[TASK] cubic perovskite barium zirconate, ε_[001] = +1%, uniaxial: calculated smallest direct gap = 4.599 eV; vs experiment: unstrained BaZrO3 (cubic perovskite, Pm-3m): smallest direct gap = 4.89 eV (UV-visible transmittance)
[r²SCAN] rock-salt zinc oxide, ε_[001] = -1%, uniaxial: calculated smallest direct gap = 3.005 eV; vs experiment: unstrained ZnO (wurtzite, P63mc): band gap = 3.37 eV (bulk)